| Compound | Symmetry | Case | measured | Theory | Cell volume per atom [Å^3/atom] |
|---|---|---|---|---|---|
| α-LiGaO2 | R-3m | - | LiGaO2 (Pna21): volume 10.75 Å³/atom (diffraction) | DFT-PBE | 9 |
| HfRe2BC | Cmcm | - | - | DFT-PBE | 13 |
| BaB2O4 | P21/c | - | BaB2O4 (R3c): volume 13.75 Å³/atom (98 K, diffraction) | DFT (r2SCAN) | 12 |
| monoclinic MnCuF4 | P2_1/c, No. 14 | - | - | DFT (r2SCAN) | 11 |
| orthorhombic PtGd2 | Pnma, No. 62 | - | volume 25.52 Å³/atom (diffraction) | DFT (r2SCAN) | 26 |
| orthorhombic Ni3Ca2Si5 | Ibam, No. 72 | - | - | DFT (r2SCAN) | 15 |
| rhombohedral DyNaS2 | R-3m, No. 166 | - | - | rev-vdW-DF2 | 22 |
| tetragonal Al2VCs2As4 | P4_2/mcm, No. 132 | - | - | r²SCAN+rVV10 | 28 |
| orthorhombic VBaF4 | Cmc2_1, No. 36 | - | - | r²SCAN+U | 15 |
| ScRh3B | Pm | - | ScRh3B (Pm-3m): volume 13.56 Å³/atom (diffraction) | DFT (r2SCAN) | 14 |
| tetragonal Mn2RbCl6 | I-4m2, No. 119 | - | - | r²SCAN+U | 26 |
| monoclinic FeNiLiO4 | C2/m, No. 12 | - | - | DFT (r2SCAN) | 10 |
| monoclinic Cs2NaBF6 | Pc, No. 7 | - | - | DFT (r2SCAN) | 17 |
| monoclinic N3S3Cl3 | P2_1/m, No. 11 | - | - | r²SCAN+rVV10 | 20 |
| tetragonal PbPt2Li4Si | I-42d, No. 122 | nonmagnetic calculation | - | DFT (r2SCAN) | 15 |
| cubic TlPF6Ar2 | Fm-3m, No. 225 | - | - | DFT (r2SCAN) | 19 |
| tetragonal VRbN2 | I-42d, No. 122 | - | - | DFT-PBE | 18 |
| La2YIr2 | P4/mbm | - | - | DFT (r2SCAN) | 25 |
| hexagonal Be7Se4S3 | P6_3, No. 173 | - | - | HSEsol | 16 |
| orthorhombic TiCrO4 | Pmn2_1, No. 31 | - | - | r²SCAN+U | 11 |
| monoclinic FeMgF6 | C2/c, No. 15 | - | - | r²SCAN+U | 11 |
| monoclinic Zr2HgO4F2 | C2/m, No. 12 | - | - | r²SCANh | 13 |
| tetragonal CaCs2H4 | I4/mmm, No. 139 | - | - | DFT-PBE | 24 |
| KMnO4 | I41/a | - | KMnO4 (Pnma): volume 16.20 Å³/atom (diffraction) | DFT (r2SCAN) | 16 |
| CoBeB | Pna21 | - | - | DFT (r2SCAN) | 8 |
| tetragonal Ni9CeSi4 | I4/mcm, No. 140 | - | volume 12.59 Å³/atom (diffraction) | DFT (r2SCAN) | 12 |
| monoclinic PtTeCl | P2_1/c, No. 14 | nonmagnetic calculation | - | r²SCAN+D4 | 26 |
| Sn3Se2Br2 | C2/m | - | - | r²SCAN+rVV10 | 30 |
| tetragonal Rh5Sc3B2 | P4/mbm, No. 127 | - | volume 13.68 Å³/atom (diffraction) | DFT-PBE | 14 |
| hexagonal ZrPH | P-6m2, No. 187 | - | - | r²SCAN+rVV10 | 13 |
| tetragonal Co2FrF7 | P4/mmm, No. 123 | - | - | r²SCAN+U | 16 |
| rhombohedral arsenic | R-3m, No. 166 | - | As (Cmce): volume 22.13 Å³/atom (diffraction) | DFT (r2SCAN) | 28 |